DFT results

Ni6FeMn (space group Pmm2, No. 25)
functional: MEAM (force field)
remark: without LO-TO splitting
top zone-centre optical mode: 290 cm⁻¹

high quartz (SiO2), under uniaxial strain of +0.5% in the [0001] direction
functional: Vashishta (force field)
remark: without LO-TO splitting
top zone-centre optical mode: 590 cm⁻¹
experiment: unstrained SiO2 (P42/mnm): highest zone-centre phonon 966.2 cm⁻¹ (Raman)

ordered Zr0.25Ti0.75O2 (space group Cmmm, No. 65)
functional: SevenNet-l3i5 (machine-learned potential)
remark: without LO-TO splitting
top zone-centre optical mode: 756 cm⁻¹

ordered Cd0.5Zn0.5O (space group R3m, No. 160)
functional: PET-OMAD-S (machine-learned potential)
remark: without LO-TO splitting
top zone-centre optical mode: 538 cm⁻¹